First-principles data

We ran GGA-PBEsol on Mo$_5$Ag$_2$ [I4/mmm, No. 139] and found that its formation energy from the elements is 0.27 eV per atom.
We ran GGA-PBEsol on MgCdZr$_6$ [Cmmm, No. 65] and found that its formation energy from the elements is -0.05 eV per atom.
We ran LDA on LaAu2Ag2 [I4/mmm] (remark: doubtful: it includes the strain energy of another functional's geometry) and found that its formation energy from the elements is -0.39 eV per atom.
When Zr2Pt12CuAg [I4/mmm] is calculated with r²SCAN, the formation energy from the elements is -0.61 eV per atom.
When La$_2$HfZrPt$_2$ [Ibam, No. 72] is calculated with r²SCAN, the formation energy from the elements is -0.92 eV per atom.
We ran PET-OMat-S+D3(BJ) (machine-learned potential) on Zn$_3$Cd$_2$HgTe$_6$ [Cm, No. 8] and found that its formation energy from the elements is -0.31 eV per atom.
When Ta$_2$Re$_3$W$_2$ [Cm, No. 8] is calculated with BEEF-vdW (remark: doubtful: it includes the strain energy of another functional's geometry), the formation energy from the elements is -0.11 eV per atom.
When BaSn$_2$Te$_3$ [Pmc2$_1$, No. 26] is calculated with r²SCAN+SOC (remark: doubtful: it includes the strain energy of another functional's geometry), the formation energy from the elements is -0.82 eV per atom.
When a sheet of Zn$_2$In$_2$S$_5$ [R3m, No. 160] (layer count 1) is calculated with PET-OMAD-S+D3(BJ) (machine-learned potential), the formation energy from the elements is -0.62 eV per atom.
When Ga3Al5PAs7 [Pm] is calculated with HSE, the formation energy from the elements is -0.58 eV per atom.
We ran rVV10 on Zr$_3$TaSe$_7$Te [Cm, No. 8] and found that its formation energy from the elements is -1.09 eV per atom.
When Cd$_4$HgS$_4$Te [Imm2, No. 44] is calculated with LDA (remark: doubtful: it includes the strain energy of another functional's geometry), the formation energy from the elements is -0.50 eV per atom.
We ran MACE-MPA-0 (machine-learned potential) on CdZn$_2$S$_2$Te [Imm2, No. 44] and found that its formation energy from the elements is -0.63 eV per atom.
When Mg4Rh8Al3Si [Pm-3m] is calculated with HSE, the formation energy from the elements is -1.07 eV per atom.
When K$_3$ScH$_6$ [C2/m, No. 12] is calculated with HSE, the formation energy from the elements is -0.34 eV per atom.
When CsCl-type DyCd is calculated with r²SCAN, the formation energy from the elements is -0.17 eV per atom.
When Mn$_2$GaGe [I4mm, No. 107] is calculated with MACE-MPA-0 (machine-learned potential), the formation energy from the elements is -0.10 eV per atom.
When Cd$_2$Nb$_2$O$_7$ [C2/m, No. 12] is calculated with GGA-PBEsol, the formation energy from the elements is -2.17 eV per atom.
We ran vdW-DF2 on Pt$_2$Al [Pnma, No. 62] (remark: doubtful: it includes the strain energy of another functional's geometry) and found that its formation energy from the elements is -0.76 eV per atom. As measured, Pt2Al (Pmma) has a formation enthalpy of -264 kJ/mol (quoted from the de Boer 1988 and Pretorius 1991 compilations).
When Hf$_2$CoNi$_6$ [C2/m, No. 12] is calculated with BLYP (remark: doubtful: it includes the strain energy of another functional's geometry), the formation energy from the elements is -0.42 eV per atom.
When Ba$_2$SrReO$_6$ [C2/m, No. 12] is calculated with MACE-MPA-0 (machine-learned potential), the formation energy from the elements is -2.59 eV per atom.
We ran r²SCAN+rVV10 on Ti$_3$Co$_3$RuAl [C222$_1$, No. 20] (remark: doubtful: it includes the strain energy of another functional's geometry) and found that its formation energy from the elements is -0.58 eV per atom.
When MoWPt$_4$Si$_6$ [Pm, No. 6] is calculated with LDA (remark: doubtful: it includes the strain energy of another functional's geometry), the formation energy from the elements is -0.64 eV per atom.
We ran GGA-PBEsol on Rh$_4$PdGa$_5$ [P4/mmm, No. 123] and found that its formation energy from the elements is -0.70 eV per atom.